Within GGA-PBEsol, Ag3In3SnSb (Pmm2) is found to have an enthalpy of formation of 0.07 eV atom⁻¹.
Within GGA-PBEsol, SnGe4SeTe4 (Cm) ((010) biaxial strain, ε = +1%) (remark: doubtful: the gap is so narrow that the bands may be inverted) is found to have an orientationally averaged effective hole mass (harmonic average) of 0.096 m_e.
ZnGeO2 (Cmc2_1) was studied in rev-vdW-DF2, where its electron effective mass equals 0.35 m_e.
Within GGA-PBEsol, Cd4SeTe3 (Cm) ((100) biaxial strain, ε = +1.2%) is found to have a calculated bandgap energy of 0.36 eV.
Within r²SCAN, YLuTa2O8 (C2) (+1% uniaxial strain along [010]) is found to have a cell volume per atom of 12.2 Å3/atom.
A sheet of BiSbTe3 (-0.75% uniaxial strain in its plane, at right angles to a shortest lattice vector) was studied in CHGNet 0.3.0 (machine-learned potential), where its strain energy per atom equals 0.088 meV/atom and its uniaxial stress (tension positive) equals -0.119 N/m.
wurtzite indium(III) antimonide was studied in r2SCAN+D3(BJ), where its cell volume per atom equals 34.7 Å3/atom. In experiments on InSb (F-43m), the volume is 33.98 Å³/atom (diffraction).
Within GGA-PBE, LaFe9In2 (P4/mbm) is found to have a cell volume per atom of 15.2 Å3/atom.
Within GLLB-SC, Ba2SnTiO6 (P4mm) (+1.5% [001]/[100] shear strain) is found to have an electron effective mass of 0.54 m_e.
TiPt3SSe7 (Pm) was studied in r2SCAN+D3(BJ), where its a-axis lattice constant equals 6.246 Å, its b-axis lattice constant equals 3.652 Å, its unit-cell parameter c equals 11.25 Å, its mass density equals 7.879 g cm⁻³, its average nearest-neighbor distance ⟨dNN⟩ equals 2.467 Å and its lattice angle β of the conventional cell equals 90.40 °.
Within PET-OMat-S (machine-learned potential), WMo2Si6 (C222) ((010) biaxial strain, ε = +2%) is found to have a cell volume per atom of 14.0 Å3/atom.
Within GGA-PBEsol, Ba2ZrTiO6 (P4/mmm) (uniaxial strain ε = +4.5% along [001]) (remark: doubtful) is found to have an orientationally averaged effective hole mass (harmonic average) of 1.334 m_e.
Bi5Sb3 (R3m) (-0.8% uniaxial strain along [11-20]) was studied in r²SCAN, where its avg. transverse strain εT equals 0.310 %.
Within MACE-MPA-0+D3(BJ) (machine-learned potential), MoSSe (P-6m2) is found to have a cell volume per atom of 19.0 Å3/atom.
Within HSE06@PBE, lithium hexafluoroarsenate (LiAsF6) (R-3) is found to have a calculated bandgap energy of 7.44 eV.
Within EDIP (force field), 4H-silicon carbide (P6_3mc) ((0001) biaxial strain, ε = -0.8%) is found to have a strain energy per atom of 2.145 meV/atom and an average in-plane normal stress (+ tensile, − compressive) of -4.175 GPa.
C38-type manganese aluminum germanide (uniaxial strain ε = -1% along [001]) was studied in GGA-PBE, where its net magnetization equals 0.61 Bohr magnetons per atom. Experiment gives unstrained MnAlGe (Cu2Sb type, P4/nmm) a saturation moment per atom of 0.567 μB (spontaneous moment).
CsCl-type AlRh (lattice parameters set to FeRh values) was studied in optB88-vdW, where its mean magnitude of the group velocity on the Fermi surface equals 4.822 10⁵ m/s, its GH equals 86.75 GPa, its Young's modulus (Voigt–Reuss–Hill average) equals 227.0 GPa, its single-crystal elastic constant C11 equals 286.7 GPa, its single-crystal elastic constant C12 equals 152.3 GPa and its single-crystal elastic constant C44 equals 102.9 GPa.
Ga2Al4N3Sb3 (P3m1) was studied in DFT-LDA (remark: doubtful: it includes the strain energy of another functional's geometry), where its enthalpy of formation equals -0.49 eV atom⁻¹.
perovskite RbVF3 was studied in GGA-PBEsol, where its a-axis lattice constant equals 4.135 Å, its mass density equals 4.541 g cm⁻³ and its average nearest-neighbor distance ⟨dNN⟩ equals 2.239 Å. Measurements on RbVF3 (Pm-3m) find a = 4.17 Å.
Within LAK, SiGe (R-3m) is found to have a calculated bandgap energy of 0.96 eV. Experiment gives Si0.5Ge0.5 (alloy, amorphous) an optical gap of 1.45 eV (film, hydrogenated a-Si,Ge:H, about 50 at.% Ge, glow discharge, Tauc plot).
ThGa2 (P6/mmm) ((0001) biaxial strain, ε = +0.75%) was studied in r²SCAN, where its cell volume per atom equals 22.4 Å3/atom. In the lab, unstrained ThGa2 (P6/mmm) shows a volume of 22.17 Å³/atom (diffraction).
GeSi3O8 (Cmmm) (under uniaxial strain of -2.25% in the [010] direction, other dimensions fixed) was studied in GGA-PBE, where its calculated minimum vertical band gap equals 3.870 eV.
Within PET-OMat-S (machine-learned potential), Ni2HgSi (P4/mmm) (at 16 GPa) is found to have a cell volume per atom of 12.3 Å3/atom.